r2SCAN meta-GGA predicts that MnCuP (#189) has a cell volume per atom of 13 Å3/atom. r2SCAN+rVV10 predicts that Ag₂TiNbS₄ (#143) has a cell volume per atom of 19 Å3/atom. r2SCAN+rVV10 gives delafossite copper(I) gallium oxide a cell volume per atom of 11 Å3/atom. As measured, it has a volume of 11.32 Å³/atom (diffraction). r2SCAN+rVV10 gives ScAl4Bi4 (Pm) (no spin) a cell volume per atom of 26 Å3/atom. r2SCAN meta-GGA gives HfSi₂N₄ (#148) a cell volume per atom of 12 Å3/atom. r2SCAN+rVV10 predicts that Ti2O3(SO4) (Ibam) has a cell volume per atom of 12 Å3/atom. r2SCAN+rVV10 gives SiTeSe (#15) a cell volume per atom of 30 Å3/atom. r2SCAN meta-GGA gives PdTiMoO6 (C2/c) a cell volume per atom of 13 Å3/atom. r2SCAN meta-GGA gives NdMnAsO (#129) a cell volume per atom of 19 Å3/atom. r2SCAN meta-GGA gives Zn₂N (#164) a cell volume per atom of 13 Å3/atom. r2SCAN meta-GGA gives Ca₃Ga₃As₄ (#10) a cell volume per atom of 24 Å3/atom. r2SCAN meta-GGA predicts that Y₇B₃ (#47) has a cell volume per atom of 24 Å3/atom. r2SCAN+rVV10 gives Sn3O5Te (P21) a cell volume per atom of 16 Å3/atom. r2SCAN meta-GGA gives La11CoNiSb10Te (P1) a cell volume per atom of 33 Å3/atom. r2SCAN meta-GGA predicts that TaMoO (#4) has a cell volume per atom of 14 Å3/atom. r2SCAN meta-GGA predicts that ThTi₆N₂ (#18) has a cell volume per atom of 16 Å3/atom.